Benchmark for Ba2Ta15O32 (R-3)

Lattice constant a. Calculations give 7.8 Å with r2SCAN meta-GGA. In the lab it is 7.773 Å (diffraction).

Lattice constant c. Calculations give 35.61 Å with r2SCAN meta-GGA. Measurements give 35.414 Å (diffraction).

Volume. Calculations give 12.77 Å³/atom with vdW-DF3-opt2, 12.77 Å³/atom with HSE06 hybrid DFT, 12.48 Å³/atom with HSEsol, 12.76 Å³/atom with r2SCAN meta-GGA, 12.61 Å³/atom with GGA-PBEsol, 12.7 Å³/atom with r²SCANh and 13.06 Å³/atom with MACE-MPA-0 (machine-learned potential). Experiment gives 12.61 Å³/atom (diffraction).